Relaxed structures from a DFT study of Be on Ti's site in Pb2ZrTiO6 (R3m)

They can include metastable forms and reference structures, such as a clean host or a free molecule. Learned potentials proposed many of the starting structures, and made any amorphous part.

A periodic cell (1 Be, 36 O, 12 Pb, 5 Ti and 6 Zr atoms, charge -2), relaxed in HSE06 with forces of up to 0.10 eV/Å left:
60
Lattice="5.7339 -6.621 -4.7477 -2.867 8.2762 -4.7477 5.7339 6.621 4.7477" pbc="T T T"
Pb 2.894 1.66 -9.435
O 4.302 2.49 -7.738
Pb 2.871 4.449 -7.145
Be 2.878 1.659 -5.396
O 7.153 5.772 -5.375
O 5.671 -1.649 -5.316
O 1.399 5.727 -5.295
O 4.322 5.739 -5.307
O 4.225 0.86 -5.203
O 2.886 3.219 -5.192
Pb 5.648 3.236 -4.754
Pb 2.874 -1.555 -4.736
Pb 0.064 3.335 -4.734
Pb 2.89 8.263 -4.747
Zr 8.595 4.85 -3.956
Zr 5.724 -0.036 -3.854
Zr 2.868 5.004 -3.836
O 8.604 6.619 -3.02
O 7.166 9.099 -3.008
O 4.194 -0.879 -2.859
O 7.283 -0.84 -2.894
O 5.732 1.733 -2.909
O 1.38 4.048 -2.865
O 4.359 4.043 -2.868
O 7.068 4.067 -2.91
O 2.869 6.74 -2.885
O 1.536 9.068 -2.904
O 4.216 9.062 -2.929
Pb 8.604 1.548 -2.464
Pb 2.862 1.759 -2.387
Pb -0.438 6.861 -2.423
Pb 6.199 6.944 -2.443
Ti 2.923 -1.66 -1.486
Ti 8.565 -1.713 -1.488
Ti -0.018 3.354 -1.489
Ti 5.754 3.4 -1.535
Ti 2.869 8.219 -1.504
O 2.904 -0.021 -0.578
O 8.553 -0.024 -0.621
O 1.433 2.527 -0.595
O 4.315 2.506 -0.625
O 7.135 2.464 -0.65
O 10.021 2.504 -0.618
O 5.79 4.949 -0.552
O 4.289 7.472 -0.554
O 2.882 9.919 -0.65
O 4.319 12.381 -0.619
O 1.446 7.472 -0.55
O 7.257 7.489 -0.45
Pb 2.86 5.035 -0.006
Zr 2.966 1.71 0.829
Zr 8.526 1.729 0.785
Zr 5.743 6.645 0.879
O 2.865 3.441 1.837
O 8.563 3.422 1.84
O 4.213 5.761 1.843
O 4.401 10.714 1.836
O 7.228 5.732 1.881
O 5.711 8.38 1.874
Pb 5.805 3.38 2.308

A periodic cell (1 Be, 36 O, 12 Pb, 5 Ti and 6 Zr atoms, charge -1, net moment 1 μB), relaxed in HSE06 with forces of up to 0.15 eV/Å left:
60
Lattice="5.7339 -6.621 -4.7477 -2.867 8.2762 -4.7477 5.7339 6.621 4.7477" pbc="T T T"
Pb 2.889 1.677 -9.426
O 4.192 2.729 -7.703
Pb 2.778 4.336 -6.99
O 5.663 -1.621 -5.352
Be 2.899 1.588 -5.38
O 1.466 5.606 -5.448
O 4.314 5.629 -5.403
O 7.167 5.792 -5.379
O 4.273 0.849 -5.22
O 2.883 3.147 -5.139
Pb 2.877 -1.581 -4.754
Pb 5.659 3.193 -4.787
Pb 0.01 3.361 -4.743
Zr 8.569 4.877 -3.946
Zr 5.713 -0.055 -3.837
Zr 2.886 5.004 -3.829
O 8.627 6.663 -3.032
O 4.175 -0.856 -2.855
O 7.284 -0.855 -2.892
O 5.777 1.738 -2.924
O 4.336 4.024 -2.854
O 1.357 4.116 -2.893
O 7.041 4.13 -2.889
O 2.869 6.756 -2.926
O 1.518 9.096 -2.882
O 4.182 9.107 -2.933
O 7.16 9.174 -2.936
Pb 8.576 1.488 -2.492
Pb 2.884 1.805 -2.409
Pb -0.367 6.67 -2.386
Pb 6.187 6.928 -2.41
Ti 8.577 -1.726 -1.516
Ti 2.85 -1.636 -1.53
Ti -0.022 3.32 -1.5
Ti 5.767 3.412 -1.541
Ti 2.872 8.228 -1.508
O 7.144 2.479 -0.663
O 8.533 -0.046 -0.592
O 4.336 2.461 -0.632
O 10.052 2.494 -0.6
O 1.468 2.558 -0.635
O 1.48 7.444 -0.555
O 4.322 7.481 -0.582
O 2.869 9.911 -0.617
O 4.356 12.348 -0.609
O 2.885 -0.071 -0.509
O 5.765 4.944 -0.521
O 7.282 7.421 -0.442
Pb 5.736 0.013 -0.022
Pb 2.875 5.063 -0.029
Zr 2.974 1.739 0.819
Zr 8.504 1.735 0.768
Zr 5.752 6.653 0.896
O 8.526 3.442 1.789
O 2.988 3.483 1.792
O 4.392 10.756 1.85
O 7.222 5.741 1.934
O 4.192 5.844 1.863
O 5.721 8.412 1.867
Pb 5.77 3.308 2.298

A periodic cell (1 Be, 36 O, 12 Pb, 5 Ti and 6 Zr atoms), relaxed in HSE06 with forces of up to 0.13 eV/Å left:
60
Lattice="5.7339 -6.621 -4.7477 -2.867 8.2762 -4.7477 5.7339 6.621 4.7477" pbc="T T T"
Pb 2.894 1.641 -9.442
O 4.288 2.441 -7.785
Pb 3.016 4.413 -7.194
O 7.099 5.608 -5.503
O 5.826 -1.632 -5.365
Be 2.967 1.669 -5.369
O 4.264 5.873 -5.266
O 4.228 0.749 -5.234
O 1.562 0.943 -5.183
O 3.043 3.225 -5.182
O 1.301 5.708 -5.238
Pb 2.786 -1.403 -4.862
Pb 5.611 3.104 -4.782
Pb -0.064 3.503 -4.723
Zr 8.443 4.848 -3.995
Zr 5.672 -0.13 -3.86
Zr 2.91 4.961 -3.849
O 7.782 6.554 -3.045
O 4.485 8.748 -3.003
O 7.173 9.206 -2.961
O 7.299 -0.805 -2.876
O 5.604 1.642 -2.902
O 7.133 3.8 -2.914
O 1.343 4.096 -2.872
O 4.44 4.125 -2.851
O 2.726 6.709 -2.876
O 4.201 -0.982 -2.85
O 1.693 9.149 -2.846
Pb 8.412 1.503 -2.549
Pb -0.047 6.455 -2.463
Pb 3.016 1.629 -2.375
Pb 6.115 7.488 -2.24
Ti 2.806 8.242 -1.574
Ti 2.91 -1.688 -1.491
Ti 8.561 -1.704 -1.514
Ti 0.036 3.257 -1.512
Ti 5.737 3.446 -1.537
O 4.529 7.374 -0.782
O 8.672 -0.05 -0.644
O 2.993 0.022 -0.607
O 7.062 2.334 -0.623
O 1.396 2.466 -0.602
O 4.256 2.599 -0.6
O 10.022 2.6 -0.561
O 3.056 9.877 -0.603
O 5.937 4.937 -0.542
O 1.543 7.511 -0.51
O 4.199 12.558 -0.538
Pb 5.913 -0.142 -0.119
Pb 2.829 4.87 -0.051
Zr 8.566 1.887 0.689
Zr 3.008 1.608 0.855
Zr 5.721 6.679 0.917
O 2.726 3.389 1.796
O 4.25 5.671 1.795
O 4.376 10.992 1.828
O 8.397 3.415 1.914
O 7.245 5.839 1.865
O 5.553 8.449 1.864
Pb 5.76 3.49 2.244

A periodic cell (1 Be, 36 O, 12 Pb, 5 Ti and 6 Zr atoms, charge -1, net moment 1 μB), relaxed in DD-RSH-CAM with forces of up to 0.13 eV/Å left:
60
Lattice="5.7339 -6.621 -4.7477 -2.867 8.2762 -4.7477 5.7339 6.621 4.7477" pbc="T T T"
Pb 2.866 1.704 -9.456
O 4.274 2.464 -7.787
Pb 2.92 4.465 -7.098
O 7.138 5.761 -5.402
O 5.699 -1.669 -5.293
Be 2.953 1.69 -5.305
O 1.39 5.739 -5.283
O 4.297 5.753 -5.318
O 4.299 0.904 -5.201
O 2.937 3.239 -5.175
O 1.612 0.892 -5.128
Pb 2.878 8.214 -4.767
Pb 2.867 -1.615 -4.698
Pb 5.662 3.223 -4.737
Pb 0.036 3.358 -4.695
Zr 8.574 4.829 -3.972
Zr 5.715 -0.047 -3.837
Zr 2.873 4.989 -3.811
O 8.452 6.602 -2.99
O 7.076 9.027 -2.977
O 4.13 9.117 -2.99
O 4.19 -0.889 -2.85
O 7.274 -0.861 -2.891
O 5.759 1.718 -2.895
O 1.379 4.046 -2.852
O 4.379 4.044 -2.861
O 7.071 4.022 -2.94
O 2.875 6.749 -2.905
O 1.477 9.011 -2.859
Pb 8.55 1.55 -2.456
Pb -0.461 6.91 -2.428
Pb 2.853 1.746 -2.335
Pb 6.338 7.051 -2.254
Ti 5.756 3.419 -1.556
Ti 2.864 8.231 -1.565
Ti 2.928 -1.665 -1.474
Ti 8.544 -1.72 -1.491
Ti -0.031 3.361 -1.48
O 7.167 2.511 -0.668
O 4.485 7.503 -0.737
O 2.909 -0.016 -0.588
O 8.529 -0.02 -0.641
O 1.428 2.501 -0.608
O 4.328 2.532 -0.597
O 10.043 2.481 -0.582
O 5.88 5.008 -0.629
O 2.918 9.903 -0.645
O 4.297 12.414 -0.587
O 1.568 7.44 -0.518
Pb 2.797 5.019 -0.001
Zr 2.971 1.708 0.838
Zr 8.478 1.725 0.777
Zr 5.743 6.639 0.906
O 2.803 3.423 1.846
O 8.537 3.416 1.849
O 4.203 5.752 1.793
O 7.207 5.714 1.892
O 5.685 8.377 1.862
O 4.387 10.736 1.853
Pb 5.82 3.41 2.331

A periodic cell (1 Be, 36 O, 12 Pb, 5 Ti and 6 Zr atoms, charge -2), relaxed in DD-RSH-CAM with forces of up to 0.12 eV/Å left:
60
Lattice="5.7339 -6.621 -4.7477 -2.867 8.2762 -4.7477 5.7339 6.621 4.7477" pbc="T T T"
Pb 2.897 1.664 -9.424
O 4.3 2.488 -7.759
Pb 2.873 4.429 -7.131
Be 2.877 1.657 -5.353
O 7.153 5.777 -5.385
O 5.669 -1.651 -5.32
O 1.401 5.735 -5.296
O 4.325 5.744 -5.312
O 4.224 0.858 -5.202
O 2.886 3.217 -5.189
Pb 2.868 -1.558 -4.712
Pb 5.646 3.229 -4.731
Pb 0.066 3.339 -4.712
Pb 2.892 8.256 -4.725
Zr 8.59 4.847 -3.952
Zr 5.721 -0.037 -3.85
Zr 2.871 5.002 -3.836
O 8.603 6.621 -3.042
O 7.166 9.094 -3.029
O 4.194 -0.889 -2.864
O 7.28 -0.849 -2.904
O 5.735 1.729 -2.912
O 4.361 4.041 -2.874
O 1.377 4.055 -2.873
O 7.062 4.063 -2.92
O 2.873 6.74 -2.887
O 1.538 9.064 -2.914
O 4.216 9.063 -2.937
Pb 8.603 1.547 -2.444
Pb 2.856 1.75 -2.358
Pb -0.455 6.87 -2.408
Pb 6.212 6.956 -2.431
Ti 2.928 -1.663 -1.486
Ti 8.563 -1.713 -1.497
Ti -0.02 3.36 -1.495
Ti 5.752 3.406 -1.537
Ti 2.868 8.217 -1.504
O 7.138 2.475 -0.653
O 2.881 9.918 -0.654
O 2.905 -0.023 -0.588
O 8.555 -0.023 -0.635
O 1.431 2.53 -0.607
O 4.314 2.509 -0.627
O 10.022 2.505 -0.628
O 5.789 4.946 -0.556
O 1.452 7.47 -0.556
O 4.286 7.478 -0.559
O 4.319 12.383 -0.629
O 7.253 7.491 -0.453
Pb 2.863 5.04 0.011
Zr 2.969 1.713 0.837
Zr 8.522 1.73 0.789
Zr 5.744 6.647 0.875
O 2.864 3.444 1.832
O 8.568 3.424 1.833
O 4.217 5.765 1.833
O 4.403 10.713 1.824
O 7.226 5.73 1.875
O 5.715 8.379 1.867
Pb 5.804 3.38 2.331

A periodic cell (1 Be, 36 O, 12 Pb, 5 Ti and 6 Zr atoms, charge -1, net moment 1 μB), relaxed in DD-RSH-CAM with forces of up to 0.16 eV/Å left:
60
Lattice="5.7339 -6.621 -4.7477 -2.867 8.2762 -4.7477 5.7339 6.621 4.7477" pbc="T T T"
Pb 2.879 1.677 -9.408
O 4.186 2.74 -7.722
Pb 2.773 4.321 -6.981
O 1.47 5.605 -5.457
O 5.66 -1.62 -5.358
O 4.325 5.642 -5.39
O 7.168 5.788 -5.385
Be 2.898 1.588 -5.339
O 4.266 0.843 -5.215
O 2.891 3.148 -5.139
Pb 5.664 3.181 -4.762
Pb 2.871 -1.584 -4.747
Pb 0.016 3.362 -4.723
Zr 8.567 4.874 -3.943
Zr 5.709 -0.054 -3.833
Zr 2.894 4.999 -3.825
O 8.624 6.658 -3.045
O 7.158 9.177 -2.958
O 4.171 -0.869 -2.868
O 7.286 -0.862 -2.901
O 5.768 1.729 -2.921
O 4.345 4.026 -2.86
O 1.359 4.117 -2.901
O 7.04 4.112 -2.901
O 2.868 6.754 -2.924
O 1.519 9.092 -2.896
O 4.184 9.096 -2.942
Pb 8.575 1.482 -2.471
Pb 2.88 1.807 -2.38
Pb -0.371 6.662 -2.351
Pb 6.195 6.941 -2.394
Ti 8.575 -1.73 -1.516
Ti 2.845 -1.633 -1.54
Ti -0.023 3.321 -1.503
Ti 5.766 3.417 -1.542
Ti 2.871 8.225 -1.508
O 7.139 2.484 -0.665
O 8.538 -0.043 -0.608
O 4.329 2.478 -0.632
O 10.046 2.5 -0.615
O 1.465 2.559 -0.644
O 1.482 7.447 -0.564
O 4.316 7.486 -0.584
O 2.872 9.913 -0.629
O 4.356 12.352 -0.621
O 2.885 -0.07 -0.527
O 5.775 4.949 -0.538
O 7.279 7.43 -0.442
Pb 5.735 0.014 0.005
Pb 2.882 5.069 -0.012
Zr 2.98 1.748 0.822
Zr 8.497 1.737 0.771
Zr 5.751 6.655 0.893
O 8.52 3.447 1.778
O 2.979 3.484 1.795
O 4.402 10.753 1.833
O 7.229 5.744 1.922
O 4.2 5.837 1.851
O 5.726 8.409 1.867
Pb 5.771 3.309 2.317

A periodic cell (1 Be, 36 O, 12 Pb, 5 Ti and 6 Zr atoms), relaxed in DD-RSH-CAM with forces of up to 0.14 eV/Å left:
60
Lattice="5.7339 -6.621 -4.7477 -2.867 8.2762 -4.7477 5.7339 6.621 4.7477" pbc="T T T"
Pb 2.921 1.643 -9.42
O 4.29 2.494 -7.79
Pb 3.02 4.386 -7.186
O 7.117 5.631 -5.517
O 5.789 -1.642 -5.359
Be 2.96 1.67 -5.309
O 4.276 5.845 -5.278
O 4.237 0.798 -5.165
O 1.578 0.912 -5.188
O 3.018 3.221 -5.167
O 1.301 5.732 -5.238
Pb 5.576 3.029 -4.787
Pb 3.109 8.108 -4.831
Pb -0.122 3.551 -4.718
Zr 8.388 4.847 -4
Zr 5.666 -0.165 -3.864
Zr 2.92 4.947 -3.836
O 7.771 6.585 -3.078
O 4.507 8.785 -2.999
O 7.177 9.222 -2.984
O 7.291 -0.851 -2.888
O 5.717 1.624 -2.918
O 7.099 3.843 -2.9
O 1.302 4.185 -2.865
O 2.798 6.706 -2.889
O 4.167 -0.925 -2.834
O 4.402 4.051 -2.847
O 1.696 9.116 -2.832
Pb 8.309 1.501 -2.55
Pb -0.002 6.367 -2.479
Pb 2.999 1.584 -2.329
Pb 6.13 7.522 -2.242
Ti 2.816 8.247 -1.564
Ti 2.924 -1.69 -1.486
Ti 8.553 -1.717 -1.519
Ti 0.041 3.241 -1.512
Ti 5.728 3.444 -1.534
O 4.56 7.407 -0.793
O 8.608 -0.065 -0.659
O 2.929 0.01 -0.597
O 7.088 2.37 -0.631
O 1.413 2.492 -0.631
O 4.28 2.541 -0.607
O 10.057 2.565 -0.568
O 3.031 9.848 -0.575
O 4.211 12.521 -0.582
O 5.895 4.931 -0.549
O 1.58 7.462 -0.521
Pb 8.475 5.247 -0.105
Pb 2.829 4.868 -0.028
Zr 8.584 1.916 0.676
Zr 3.049 1.599 0.867
Zr 5.691 6.706 0.913
O 2.771 3.388 1.781
O 4.249 5.689 1.798
O 7.207 5.822 1.84
O 5.602 8.478 1.847
O 4.35 11.024 1.797
O 8.438 3.442 1.896
Pb 5.783 3.561 2.241

A periodic cell (36 O, 12 Pb, 6 Ti and 6 Zr atoms), relaxed in HSE06 with forces of up to 0.17 eV/Å left:
60
Lattice="5.7339 -6.621 -4.7477 -2.867 8.2762 -4.7477 5.7339 6.621 4.7477" pbc="T T T"
O 4.223 2.478 -7.634
Ti 2.869 1.644 -6.24
O 5.763 -1.641 -5.341
O 4.285 0.822 -5.331
O 2.919 3.316 -5.335
O 1.404 5.795 -5.296
O 4.312 5.814 -5.336
O 7.162 5.795 -5.322
Pb 5.707 3.27 -4.745
Zr 5.728 -0.021 -3.881
Zr 2.877 4.971 -3.869
Zr 8.565 4.972 -3.875
O 4.198 -0.865 -2.873
O 7.27 -0.834 -2.883
O 5.696 1.741 -2.896
O 7.125 4.028 -2.862
O 1.375 4.094 -2.877
O 4.407 4.094 -2.882
O 2.902 6.716 -2.877
O 8.662 6.732 -2.887
O 4.304 8.989 -2.888
O 7.25 9.044 -2.881
O 1.582 9.094 -2.872
Pb -0.069 6.488 -2.45
Pb 5.647 6.784 -2.453
Pb 5.888 -3.372 -2.429
Pb 2.927 1.657 -2.423
Pb 8.514 1.669 -2.422
Ti 2.914 -1.651 -1.482
Ti 8.628 -1.64 -1.493
Ti 0.013 3.276 -1.493
Ti 5.733 3.357 -1.479
Ti 2.83 8.291 -1.472
O 2.87 0.01 -0.571
O 8.612 -0.001 -0.59
O 1.407 2.475 -0.572
O 4.287 2.503 -0.584
O 7.141 2.452 -0.578
O 10.034 2.513 -0.59
O 4.304 7.438 -0.586
O 7.177 7.469 -0.577
O 2.931 9.935 -0.572
O 4.299 12.457 -0.585
O 5.755 4.942 -0.543
O 1.458 7.495 -0.543
Pb 0.067 0.007 -0.012
Pb 5.79 0.021 0.006
Pb 2.868 4.969 -0.012
Pb 8.562 5.001 0.006
Pb 5.707 9.972 -0.008
Zr 2.914 1.644 0.886
Zr 8.646 1.685 0.872
Zr 5.72 6.653 0.873
O 4.425 10.81 1.85
O 2.801 3.412 1.855
O 8.542 3.424 1.867
O 4.243 5.706 1.869
O 7.229 5.769 1.859
O 5.699 8.41 1.863
Pb 5.815 3.406 2.321

A periodic cell (36 O, 12 Pb, 6 Ti and 6 Zr atoms), relaxed in DD-RSH-CAM:
60
Lattice="5.7339 -6.621 -4.7477 -2.867 8.2762 -4.7477 5.7339 6.621 4.7477" pbc="T T T"
O 4.216 2.514 -7.65
Pb 3.055 4.888 -7.165
Ti 2.874 1.642 -6.241
O 2.913 3.317 -5.35
O 5.753 -1.64 -5.348
O 4.307 0.85 -5.332
O 1.419 5.82 -5.301
O 4.337 5.794 -5.345
O 7.187 5.821 -5.334
Pb 5.715 3.265 -4.725
Pb -0.028 3.371 -4.737
Pb 2.944 8.293 -4.724
Zr 5.723 -0.03 -3.879
Zr 2.884 4.972 -3.869
Zr 8.572 4.976 -3.874
O 7.266 -0.853 -2.894
O 4.185 -0.842 -2.878
O 5.77 1.731 -2.912
O 1.367 4.125 -2.89
O 4.403 4.065 -2.887
O 7.113 4.061 -2.868
O 2.939 6.717 -2.892
O 8.693 6.74 -2.889
O 4.309 9.006 -2.902
O 7.247 9.023 -2.891
O 1.578 9.069 -2.874
Pb 2.901 1.673 -2.391
Pb 8.451 1.661 -2.42
Pb -0.074 6.477 -2.44
Pb 5.634 6.827 -2.444
Ti 2.936 -1.649 -1.487
Ti 8.636 -1.635 -1.495
Ti 0.001 3.274 -1.496
Ti 5.729 3.372 -1.488
Ti 2.826 8.309 -1.479
O 2.855 0.014 -0.583
O 8.585 -0.002 -0.602
O 1.424 2.497 -0.59
O 4.308 2.489 -0.594
O 7.158 2.48 -0.591
O 10.06 2.502 -0.581
O 5.737 4.938 -0.553
O 1.483 7.473 -0.559
O 4.323 7.467 -0.598
O 7.203 7.458 -0.582
O 2.912 9.931 -0.57
O 4.324 12.441 -0.597
Pb 0.082 0.012 0.005
Pb 2.856 4.971 0.002
Pb 8.537 5.01 0.018
Zr 2.936 1.647 0.883
Zr 8.649 1.701 0.867
Zr 5.71 6.669 0.869
O 2.823 3.413 1.844
O 7.207 5.744 1.843
O 4.422 10.799 1.848
O 8.572 3.433 1.863
O 4.23 5.726 1.855
O 5.734 8.416 1.863
Pb 5.833 3.451 2.336

A periodic cell (1 Be, 36 O, 12 Pb, 5 Ti and 6 Zr atoms, charge -1, net moment 1 μB), relaxed in HSE06 with forces of up to 0.10 eV/Å left:
60
Lattice="5.7339 -6.621 -4.7477 -2.867 8.2762 -4.7477 5.7339 6.621 4.7477" pbc="T T T"
O 4.258 2.452 -7.772
Pb 2.92 4.476 -7.13
O 7.145 5.765 -5.389
O 5.703 -1.659 -5.294
Be 2.949 1.687 -5.336
O 1.396 5.737 -5.283
O 4.293 5.755 -5.316
O 4.298 0.901 -5.218
O 2.934 3.24 -5.192
O 1.609 0.888 -5.138
Pb 5.661 3.231 -4.762
Pb 5.73 -6.586 -4.725
Pb 2.862 -1.609 -4.725
Pb 0.037 3.352 -4.716
Zr 8.581 4.838 -3.967
Zr 5.711 -0.041 -3.843
Zr 2.869 4.984 -3.824
O 8.468 6.617 -2.974
O 7.096 9.034 -2.955
O 4.137 9.117 -2.979
O 7.27 -0.856 -2.885
O 5.759 1.722 -2.886
O 4.374 4.042 -2.859
O 7.073 4.03 -2.936
O 2.876 6.745 -2.905
O 4.191 -0.884 -2.849
O 1.385 4.04 -2.849
O 1.471 9.007 -2.842
Pb 8.537 1.549 -2.476
Pb -0.446 6.905 -2.448
Pb 2.85 1.75 -2.35
Pb 6.32 7.041 -2.276
Ti 5.753 3.418 -1.554
Ti 2.86 8.224 -1.56
Ti 2.929 -1.662 -1.472
Ti 8.55 -1.717 -1.488
Ti -0.03 3.358 -1.476
O 7.169 2.511 -0.66
O 4.479 7.493 -0.721
O 2.908 -0.014 -0.577
O 8.534 -0.016 -0.625
O 1.434 2.502 -0.592
O 4.329 2.53 -0.581
O 10.048 2.481 -0.565
O 5.876 5.008 -0.614
O 2.92 9.903 -0.636
O 4.298 12.419 -0.574
O 1.56 7.432 -0.51
Pb 5.753 -0.057 -0.041
Pb 2.796 5.014 -0.017
Zr 2.962 1.7 0.843
Zr 8.489 1.724 0.78
Zr 5.737 6.643 0.9
O 4.203 5.748 1.805
O 2.796 3.417 1.855
O 8.536 3.416 1.858
O 7.203 5.717 1.9
O 5.686 8.376 1.876
O 4.389 10.736 1.862
Pb 5.827 3.409 2.311

A periodic cell (1 Be, 36 O, 12 Pb, 5 Ti and 6 Zr atoms, charge -1, net moment 1 μB), relaxed in HSE06 with forces of up to 0.14 eV/Å left:
60
Lattice="5.7339 -6.621 -4.7477 -2.867 8.2762 -4.7477 5.7339 6.621 4.7477" pbc="T T T"
Pb 2.838 1.642 -9.407
O 4.261 2.439 -7.752
Pb 2.876 4.486 -7.116
Be 2.95 1.68 -5.373
O 7.121 5.718 -5.4
O 5.699 -1.666 -5.294
O 1.394 5.725 -5.297
O 4.28 5.758 -5.321
O 4.282 0.866 -5.213
O 2.929 3.239 -5.183
O 1.586 0.907 -5.141
Pb 2.899 -1.586 -4.754
Pb 5.658 3.27 -4.768
Pb 0.057 3.314 -4.709
Zr 8.588 4.835 -3.957
Zr 5.714 -0.02 -3.825
Zr 2.867 4.971 -3.817
O 7.102 3.964 -2.958
O 8.37 6.589 -2.974
O 4.124 9.089 -2.966
O 4.199 -0.893 -2.859
O 7.283 -0.851 -2.894
O 5.704 1.728 -2.856
O 1.354 4.063 -2.85
O 4.402 4.089 -2.869
O 2.826 6.746 -2.909
O 1.465 9.022 -2.874
O 7.067 9.035 -2.931
Pb 2.793 1.605 -2.38
Pb 8.588 1.64 -2.438
Pb -0.232 6.912 -2.372
Pb 6.278 6.994 -2.259
Ti 5.719 3.38 -1.563
Ti 2.88 8.234 -1.562
Ti 2.893 -1.71 -1.485
Ti 8.535 -1.696 -1.487
Ti -0.024 3.354 -1.477
O 7.161 2.501 -0.656
O 5.896 5.052 -0.667
O 4.409 7.496 -0.675
O 2.895 9.908 -0.665
O 2.931 -0.006 -0.6
O 8.551 -0.028 -0.609
O 1.429 2.501 -0.596
O 10.023 2.485 -0.571
O 4.339 2.569 -0.567
O 1.469 7.447 -0.576
O 4.288 12.429 -0.572
Pb 5.706 -0.063 -0.055
Pb 2.803 4.984 -0.01
Zr 2.916 1.691 0.825
Zr 8.468 1.722 0.792
Zr 5.737 6.61 0.902
O 2.801 3.414 1.837
O 4.227 5.703 1.815
O 8.537 3.416 1.867
O 7.242 5.762 1.898
O 5.713 8.357 1.876
O 4.365 10.68 1.862
Pb 5.71 3.354 2.311
